Calculated properties

Ta3B2 (space group P4/mbm), (201) facet by DFT-r2SCAN (remark: on (201), with the saddle 1.11 eV below the gas) => barrier to splitting gaseous N2 in r2SCAN 0.00 eV
CuSrP (space group P63/mmc), (10-12) facet by DFT-r2SCAN => adsorption energy of whole CH4 in r2SCAN -0.16 eV
TcTi2Si6 (space group C222), (130) facet by DFT-r2SCAN => work function 4.2 eV
Cu8Hg3Ge4RuTe8S8 (space group Imm2) by DFT-HSE06 => calculated band gap 0.1 eV
monoclinic Sn5Cu6 by r2SCAN+rVV10 => volume 17 Å³/atom [observed: volume 17.78 Å³/atom (diffraction)]
Al2Ag2Te3Se (space group C2), neutral Ag vacancy by r2SCAN+rVV10 => change of the net moment by a vacancy 0.00 μB
Rh3AuZn4 (space group Pmmm) by DFT-r2SCAN => density 11.54 g/cm³, energy above competing phases 7 meV/atom, cohesive energy 3.61 eV/atom, states at Fermi level 0.29 per eV per atom
Nb2SrO4 (space group Pbcm) by DFT-r2SCAN => magnetic moment 0.0 μB/atom